First-principles data

Formula  Space group  System  Functional  Remark  Result  lab value
tetragonal BiMnCs  #129  -  GGA-PBE  -  largest spin moment on one atom 3.893 μB  ordered moment 4.33 μB (for Mn, at 8.5 K, by neutron diffraction, on a powder)
CsSb4F13  I-4  -  GGA-PBEsol  -  hole mass (harmonic mean over directions) 8.142 m_e; shear modulus (Hill average) 7.99 GPa; Young's modulus (Hill average) 21.01 GPa; elastic constant C11 27.88 GPa; elastic constant C12 10.18 GPa  -
cubic Mn<sub>2</sub>ZnSe<sub>4</sub>  #227  +1.5% axial strain in the [001] direction  GGA-PBEsol  -  calculated band gap 0.0 eV  -
triclinic Ge<sub>3</sub>Se<sub>2</sub>S<sub>4</sub>  #2  -  r²SCAN+D3(BJ)  -  density 4.483 g/cm³; mean distance to the nearest neighbour 2.421 Å; lattice constant a 6.005 Å; lattice constant b 6.006 Å; lattice constant c 6.895 Å; mean distance from the Ge site to its 6 nearest neighbours 2.452 Å  -
trigonal MoSSe  #164  -1.5% equibiaxial strain in (0001)  MACE-MPA-0+D3(BJ) (machine-learned potential)  -  volume 19 Å³ per atom  -
tetragonal Al<sub>2</sub>InAs<sub>3</sub>  #119  -  r2SCAN meta-GGA  -  calculated smallest direct gap 1.578 eV  -
Ni6GaAl  P4/mmm  +2% biaxial strain in the (001) plane  GGA-PBEsol  -  lattice constant a 3.594 Å; lattice constant c 6.864 Å; density 8.409 g/cm³; mean distance to the nearest neighbour 2.484 Å; shortest distance from Al to its first shell of neighbours 2.484 Å; longest distance from Al to its first shell of neighbours 2.541 Å  -
monoclinic Al<sub>2</sub>GaInSe<sub>6</sub>  #6  -  PBE+D3(BJ)  -  mean electron mass 0.21 electron masses  -
trigonal AlInN<sub>2</sub>  #156  -  GGA-PBE  -  hole mass (harmonic mean over directions) 0.415 m_e  -
tetragonal Ti<sub>2</sub>PbBaO<sub>6</sub>  #123  under 10 GPa pressure  GGA-PBEsol  -  volume 12 Å³ per atom  -
tetragonal MoWO<sub>6</sub>  #103  -1% equibiaxial strain in (110)  revPBE  doubtful  hole mass (harmonic mean over directions) 1.805 m_e  -
ZnGeN2  R3m  on the lattice of ZnSiN2  GGA-PBE  -  lowest optical phonon at the zone centre (negative if imaginary) 108.6 cm⁻¹  -
monoclinic SnSi<sub>3</sub>CGe<sub>3</sub>  #8  +3% (001) biaxial strain, out-of-plane dimension fixed  GGA-PBE  -  energy relative to the unstrained cell 20.38 meV/atom; mean in-plane stress, positive in tension 4.984 GPa  -
hexagonal ReMoS<sub>4</sub>  #187  -  rev-vdW-DF2  -  volume 18 Å³ per atom  -
monoclinic NiP<sub>2</sub>  -  +1.6% (100) biaxial strain, out-of-plane dimension fixed  GGA-PBEsol  doubtful: the k-points may have missed a band edge, or a crossing of bands  hole mass (harmonic mean over directions) 0.330 m_e  -
trigonal VHfSe<sub>4</sub>  #164  -  PBE+D3(BJ)  -  net moment 0.2 μB per atom  -
orthorhombic W<sub>2</sub>Ta  #69  -2% axial strain in the [100] direction  GGA-PBEsol  -  calculated band gap 0.0 eV  -
Hf3ZrO8  P1  -  SevenNet-0 (machine-learned potential)  -  volume 12 Å³ per atom  -
trigonal Nb<sub>2</sub>Zr<sub>3</sub>HfN<sub>6</sub>  #156  -  GGA-PBE  doubtful: it includes the strain energy of another functional's geometry  energy of formation -1.5 eV per atom  -
MgGaSe2I  P2/m  -  PW91  -  calculated band gap 0.4 eV  -
tetragonal Bi<sub>6</sub>TlIn<sub>5</sub>  #115  -  PET-MAD-S 1.6 (machine-learned potential)  -  lowest optical phonon at the zone centre (negative if imaginary) 22.49 cm⁻¹  -
orthorhombic Ti<sub>2</sub>SrBaO<sub>6</sub>  #38  -  GGA-PBE  -  calculated smallest direct gap 2.480 eV  Ti2SrBaO6 (alloy, Pm-3m): smallest direct gap 3.96 eV (film, optical transmittance)
cubic ZnIn2S4  Fd-3m  -  GGA-PBE  -  energy of formation -0.6 eV per atom  -
rhombohedral Ti<sub>2</sub>ZrHf<sub>2</sub>N<sub>5</sub>  #166  -  GGA-PBE  -  energy of formation -1.7 eV per atom  -
tetragonal ZnMn<sub>2</sub>Sr<sub>2</sub>Sb<sub>3</sub>  #107  -  SevenNet-0 (machine-learned potential)  -  volume 27 Å³ per atom  -
rhombohedral ZrYS<sub>2</sub>  #166  under 6 GPa pressure  SevenNet-0 (machine-learned potential)  doubtful: it relaxed to a cell whose proportions differ from the given one's by over 8%  volume 19 Å³ per atom  -
monoclinic HfTa<sub>5</sub>C<sub>3</sub>Si<sub>3</sub>  #8  -2% equibiaxial strain in (001)  PET-MAD-S 1.6 (machine-learned potential)  -  energy relative to the unstrained cell 13.93 meV/atom; mean in-plane stress, positive in tension -8.079 GPa  -
rhombohedral ZrCrCN  #160  -1.5% equibiaxial strain in (0001)  GGA-PBE  not the ground state  net moment 0.5 μB per atom  -
monoclinic Al<sub>2</sub>Sc<sub>5</sub>P<sub>7</sub>  #12  -  GGA-PBEsol  -  volume 18 Å³ per atom  -
cubic BiNb<sub>6</sub>Sb  #200  -  PET-OMAD-S (machine-learned potential)  -  volume 18 Å³ per atom  -
trigonal Hf<sub>3</sub>Sr<sub>2</sub>BaO<sub>9</sub>  #164  -  SevenNet-0 (machine-learned potential)  -  volume 14 Å³ per atom  -
trigonal Ga<sub>4</sub>Se<sub>3</sub>S  #156  -3.6% equibiaxial strain in (0001)  PBE0@PBE  -  calculated smallest direct gap 3.349 eV  -